DFT results

Formula, Space group, System, experimental value, Functional, Remark, Result
O2Ti, Pnma, -, O2Ti (P42/mnm): volume = 10.38 Å³/atom (diffraction), GFN1-xTB (tight binding), doubtful: it relaxed to a cell whose proportions differ from the given one's by over 8%, volume 15 Å³ per atom
O4TaW, P-6m2, -, -, r²SCAN, doubtful: it includes the strain energy of another functional's geometry, formation energy -2.2 eV per atom
Ag2CoCu, P4/mmm, -, -, PBEsol, -, density of states within about 0.2 eV of the Fermi level 0.874 states/eV per atom; mean Fermi velocity 3.206 10⁵ m/s; spin polarisation near the Fermi level -66.41 %; largest spin moment on one atom 1.736 μB
GaIn2P3, P3m1, uniaxial [0001] strain of +1.5%, -, PBEsol, -, "hole mass (harmonic mean over directions) 0.130 m_e; energy relative to the unstrained cell 2.014 meV/atom; uniaxial stress, positive in tension 1.824 GPa"
AlBaHSi, P3m1, -, -, PET-MAD-S 1.6 (machine-learned potential), -, volume 21 Å³ per atom
β-Ge3N4, P63/m, "+2% biaxial strain in the (0001) plane, other dimensions held", -, PBE0@PBE, -, theoretical band gap 3.4 eV
Bi2GaSbTe6, Cm, -0.75% (100) biaxial strain, -, r2SCAN+rVV10, doubtful, density of states within about 0.2 eV of the Fermi level 0.114 states/eV per atom
CHf2N3Ti2, Cm, +0.8% (001) biaxial strain, -, r²SCAN, -, longest distance from N to its first shell of neighbours 2.259 Å; strain normal to the (001) plane -0.449 %
Mo4SSe7, P3m1, +1% biaxial strain in the (0001) plane, -, LDA, -, theoretical band gap 0.5 eV
Al2As4BGa, P-42m, -, -, LDA, -, theoretical smallest direct gap 0.980 eV
SrCaF4, R-3m, +1.5% biaxial strain in the (0001) plane, -, PBE+SOC, -, theoretical smallest direct gap 7.141 eV
AlSb, F-43m, +1.5% biaxial strain in the (110) plane, unstrained AlSb (F-43m): volume = 28.86 Å³/atom (diffraction), PBE, -, volume 31 Å³ per atom
BiEuReSb, I4/mmm, -, -, PBE, -, largest spin moment on one atom 6.658 μB
CGeTe4, Cc, -, -, optB86b-vdW, -, hole mass (harmonic mean over directions) 0.321 m_e
ordered W0.5Mo0.5Pt, Pm, uniaxial [001] strain of +1.5%, -, PBE, -, density of states within about 0.2 eV of the Fermi level 0.774 states/eV per atom
AgCrSSe, R3m, uniaxial [0001] strain of +0.5%, -, LDA, -, theoretical band gap 0.4 eV
ordered Hf0.5Zr0.5SSe, -, free-standing 2D crystal, -, r²SCAN, -, theoretical smallest direct gap 1.043 eV
HfGeN2, P4/nmm, -, -, PBE, -, theoretical band gap 0.0 eV
ordered Co2Si0.75Ge0.25, Pm, nonmagnetic calculation, -, r²SCAN, -, density of states within about 0.4 eV of the Fermi level 0.889 states/eV per atom
NiPt2Ru, P4/mmm, -, -, PBE, -, volume 14 Å³ per atom
CdCs4F12Ni3, R-3m, -, -, HSE03, -, theoretical band gap 5.5 eV
TaTe2, Pa-3, -, TaTe2 (C2/m): density = 9.4 g/cm³, LDA, -, density 9.473 g/cm³; mean distance to the nearest neighbour 2.768 Å; lattice constant a 6.737 Å; mean distance from the Te site to its 3 nearest neighbours 2.768 Å
skutterudite IrSb3, -, uniaxial [111] strain of -1.6%, -, PBE0@PBE, doubtful: the smearing may have much effect on the result, theoretical smallest direct gap 1.143 eV
Cd6S3Se2Te, Cm, -, -, PBEsol, -, lattice constant a 15.74 Å; lattice constant b 4.269 Å; lattice constant c 10.14 Å; density 5.336 g/cm³; mean distance to the nearest neighbour 2.569 Å; β of the conventional cell 105.4 °
AlInN2, R-3m, +0.75% uniaxial strain along [0001], -, PBE, -, volume 11 Å³ per atom
Ge2HfNbO6, I4mm, at p = 6 GPa, -, r²SCAN, -, lattice constant a 5.609 Å; lattice constant c 8.155 Å; density 6.636 g/cm³; mean distance to the nearest neighbour 2.001 Å; mean distance from the Nb site to its 6 nearest neighbours 2.006 Å
Mo2N3Ta, P-6m2, uniaxial [0001] strain of +1%, -, PBEsol, -, mean transverse strain -0.257 %
NiPtSi4, R-3m, at p = 2.5 GPa, -, PBE, -, density of states within about 0.2 eV of the Fermi level 0.328 states/eV per atom
ordered Na0.5Li0.5TaO3, Pmm2, -, -, PBEsol, -, lowest optical phonon at the zone centre (negative if imaginary) 68.29 cm⁻¹
As2MoNb, Pmm2, -, -, LDA, -, density of states within about 0.2 eV of the Fermi level 0.428 states/eV per atom; mean Fermi velocity 4.025 10⁵ m/s
ordered In0.5Sc0.5N, P-4m2, -1% (001) biaxial strain, -, PBE0, -, theoretical smallest direct gap 3.691 eV
CuCo6, Cmcm, -, -, PBE, -, theoretical band gap 0.0 eV